First-principles data

When Pb2MgF6 in P-3m1, No. 164 (in the Ca2MgF6 lattice) is calculated with HSE06@PBE, the theoretical smallest direct gap is 5.811 eV.

We ran HSEsol on Ba3ZrTi2O9 in Pmm2 and found that its theoretical smallest direct gap is 3.949 eV.

We ran r2SCAN+D3(BJ) on Al2O3 in R-3, No. 148 and found that its theoretical smallest direct gap is 7.021 eV. Experiment gives Al2O3 (R-3c) a band gap of 9.0 eV.

When Al3PAsSb in P3m1, No. 156 (shear strain of +0.75% between the [0001] and [11-20] directions) is calculated with GW (G0W0@PBE), the theoretical smallest direct gap is 1.301 eV.